| Crystal | Space group | measured | Method | Volume [Å³ per atom] |
|---|---|---|---|---|
| Al6As4SbP | C222 | - | DFT-LDA | 22.8 |
| Y2Mn2AlSb | Amm2 | - | DFT (PBEsol) | 20.3 |
| cuprite copper(I) oxide | - | volume 12.97 Å³/atom (diffraction) | CHGNet 0.3.0 (machine-learned potential) | 13.1 |
| elpasolite Cs2NaScF6 | - | - | revPBE | 19.1 |
| NbWC | P3m1 | - | DFT (PBEsol) | 13.0 |
| InGa2ScO6 | Cm | - | DFT-LDA | 11.4 |
| hexagonal Na3Bi | P63/mmc | - | PET-OMAD-S (machine-learned potential) | 30.6 |
| TiMoN | I4_1md | - | DFT (PBEsol) | 11.8 |